Relaxed structures from a DFT study of interstitial Cu in MoSe2 (P63/mmc)

They can include metastable forms and reference structures, such as a clean host or a free molecule. Learned potentials proposed many of the starting structures, and made any amorphous part.

A periodic cell (CuMo18Se36, net moment 1 μB), relaxed in HSE06:
55
Lattice="9.916 0 0 4.958 8.5875 0 0 0 13.0926" pbc="T T T"
Cu 3.337 1.875 0.494
Se 6.621 3.868 1.644
Se 1.551 0.901 1.689
Se 5.094 0.883 1.72
Se 8.251 0.959 1.708
Se 9.899 3.822 1.691
Se 3.316 3.923 1.686
Se 4.961 6.676 1.692
Se 8.238 6.669 1.66
Se 11.568 6.661 1.694
Mo 3.306 1.901 3.271
Mo 9.894 1.926 3.335
Mo 6.64 2.043 3.331
Mo 4.996 4.775 3.331
Mo 8.241 4.786 3.323
Mo 11.542 4.76 3.33
Mo 9.865 7.534 3.33
Mo 6.609 7.606 3.333
Mo 13.224 7.601 3.327
Se 4.975 0.947 4.9
Se 1.673 0.969 4.93
Se 3.315 3.789 4.925
Se 8.248 0.952 4.956
Se 9.901 3.821 4.966
Se 6.622 3.867 5.012
Se 4.957 6.675 4.969
Se 8.24 6.67 4.994
Se 11.571 6.662 4.967
Se 3.305 1.908 8.144
Se 6.621 1.912 8.132
Se 9.904 1.909 8.132
Se 4.964 4.778 8.133
Se 11.56 4.777 8.132
Se 6.604 7.624 8.133
Se 9.92 7.623 8.131
Se 13.219 7.633 8.15
Se 8.264 4.772 8.152
Mo 1.628 0.941 9.761
Mo 4.99 0.94 9.761
Mo 8.266 0.964 9.781
Mo 6.609 3.817 9.779
Mo 9.926 3.815 9.78
Mo 3.307 3.853 9.763
Mo 4.965 6.679 9.782
Mo 8.267 6.692 9.779
Mo 11.565 6.677 9.779
Se 3.306 1.907 11.317
Se 6.61 1.905 11.416
Se 9.915 1.904 11.416
Se 4.955 4.772 11.416
Se 8.264 4.771 11.413
Se 11.569 4.774 11.418
Se 6.607 7.634 11.416
Se 9.92 7.632 11.417
Se 13.218 7.632 11.416

A periodic cell (CuMo18Se36, net moment 1 μB), relaxed in DD-RSH-CAM:
55
Lattice="9.916 0 0 4.958 8.5875 0 0 0 13.0926" pbc="T T T"
Cu 3.338 1.873 0.474
Se 1.554 0.901 1.708
Se 5.095 0.884 1.74
Se 8.252 0.959 1.716
Se 9.9 3.821 1.703
Se 3.317 3.921 1.706
Se 6.62 3.869 1.65
Se 4.961 6.675 1.7
Se 8.236 6.669 1.668
Se 11.568 6.662 1.703
Mo 3.307 1.899 3.288
Mo 9.894 1.923 3.347
Mo 6.643 2.048 3.343
Mo 4.996 4.776 3.342
Mo 8.24 4.784 3.333
Mo 11.541 4.761 3.342
Mo 9.858 7.531 3.342
Mo 6.605 7.605 3.344
Mo 13.227 7.603 3.337
Se 4.98 0.946 4.912
Se 1.672 0.966 4.944
Se 3.316 3.792 4.938
Se 8.248 0.951 4.969
Se 9.9 3.822 4.977
Se 6.623 3.87 5.026
Se 4.955 6.675 4.982
Se 8.237 6.668 5.008
Se 11.572 6.664 4.979
Se 3.305 1.908 8.127
Se 6.623 1.913 8.12
Se 9.902 1.91 8.12
Se 4.966 4.78 8.121
Se 8.264 4.772 8.143
Se 11.558 4.779 8.119
Se 6.604 7.621 8.121
Se 9.92 7.62 8.118
Se 13.219 7.632 8.141
Mo 1.626 0.94 9.745
Mo 4.993 0.939 9.745
Mo 3.307 3.855 9.747
Mo 8.266 0.964 9.772
Mo 6.608 3.817 9.77
Mo 9.927 3.815 9.77
Mo 4.966 6.679 9.772
Mo 8.267 6.693 9.769
Mo 11.565 6.677 9.77
Se 3.306 1.907 11.289
Se 6.609 1.904 11.406
Se 9.916 1.902 11.406
Se 4.954 4.771 11.406
Se 8.264 4.772 11.404
Se 11.57 4.773 11.408
Se 6.607 7.636 11.406
Se 9.92 7.633 11.407
Se 13.218 7.632 11.407
